1. titanium aluminide (TiAl) in Pnma: PBEsol electron-phonon resistivity at 300 K 55.3 μΩ cm [observed: TiAl (P4/mmm): resistivity = 31 μΩ cm (295 K)]
2. molybdenum (Mo), +2% [111] uniaxial strain: r2SCAN electron-phonon resistivity at 300 K 5.5 μΩ cm [observed: unstrained Mo (bcc, Im-3m): resistivity = 5.3 μΩ cm (bulk)]
3. In₃La in Pm3̄m: PBEsol electron-phonon resistivity at 300 K 16.1 μΩ cm [observed: resistivity = 15.7 μΩ cm (AuCu3 type, single crystal, 300 K, four-probe dc)]
4. hcp lithium in P6₃/mmc: PBEsol electron-phonon resistivity at 300 K 10.0 μΩ cm [observed: Li (Im-3m): resistivity = 8.55 μΩ cm (273 K, conductivity)]
5. copper (Cu), ε_biax = -2.25% in the (001) plane, all other strains zero: PBEsol electron-phonon resistivity at 300 K 1.5 μΩ cm [observed: unstrained Cu (fcc, Fm-3m): resistivity = 1.7 μΩ cm (293 K)]
6. TiAl3-type Ga₃Nb, (001)-plane biaxial strain: +0.75%: PBEsol electron-phonon resistivity at 300 K 24.7 μΩ cm
7. B1 scandium arsenide, 8 GPa: r2SCAN electron-phonon resistivity at 300 K 12.4 μΩ cm [observed: ScAs (Fm-3m) at ambient pressure: resistivity = 219 μΩ cm (powder, 300 K, four-lead)]
8. delta-AuSn in P63/mmc: r2SCAN electron-phonon resistivity at 300 K 12.0 μΩ cm [observed: resistivity = 8 μΩ cm (298 K)]
9. HfTa₃C₄ in I4/mmm: PBEsol electron-phonon resistivity at 300 K 17.0 μΩ cm
10. PtZn in P6̄m2, lattice parameters set to LiPt values: PBEsol (remark: doubtful) electron-phonon resistivity at 300 K 4.9 μΩ cm
11. ordered In₀.₅Ga₀.₅P in R3̄m: PBEsol electron-phonon resistivity at 300 K 35.0 μΩ cm
12. C15 Mo₂Zr in Fd3̄m, 5 GPa: r2SCAN electron-phonon resistivity at 300 K 12.3 μΩ cm
13. AgTi₂ in I4/mmm, (001)-plane biaxial strain: +1.5%: PBEsol electron-phonon resistivity at 300 K 20.9 μΩ cm
14. alpha-scandium: PBEsol electron-phonon resistivity at 300 K 41.5 μΩ cm [observed: resistivity = 58.8 μΩ cm (273 K, electrical conductivity)]
15. AgAl₃ in P4/mmm, lattice parameters set to Ru₃Ag values: PBEsol electron-phonon resistivity at 300 K 3.1 μΩ cm
16. rock-salt ScS in Fm-3m, +1.6% uniaxial strain along [001]: r2SCAN electron-phonon resistivity at 300 K 40.6 μΩ cm [observed: unstrained ScS (Fm-3m): resistivity = 20 μΩ cm (300 K)]
17. rock-salt yttrium monosulfide in Fm3̄m, -1% [110] uniaxial strain: PBEsol electron-phonon resistivity at 300 K 19.3 μΩ cm
18. CuMo in P4/mmm: PBEsol (remark: doubtful) electron-phonon resistivity at 300 K 10.2 μΩ cm
19. Zr₂CB in P3̄m1, lattice parameters set to Zr₂CN values: r2SCAN electron-phonon resistivity at 300 K 24.6 μΩ cm
20. NaCl-type lutetium monosulfide: PBEsol (remark: doubtful) electron-phonon resistivity at 300 K 21.1 μΩ cm
21. L12 LaPd3 in Pm-3m, -1.2% biaxial strain in the (001) plane: PBEsol electron-phonon resistivity at 300 K 7.1 μΩ cm
22. TaNb in Pm-3m: PBEsol electron-phonon resistivity at 300 K 14.0 μΩ cm [observed: Nb0.5Ta0.5 (alloy, Im-3m): resistivity = 16.66 μΩ cm (300 K, drawn wire)]
23. D022 titanium trialuminide: r2SCAN electron-phonon resistivity at 300 K 9.5 μΩ cm [observed: TiAl3 (I4/mmm): resistivity = 20 μΩ cm (film, approximate value)]
24. VMoC in P3m1, lattice parameters set to TaVC values: r2SCAN electron-phonon resistivity at 300 K 15.5 μΩ cm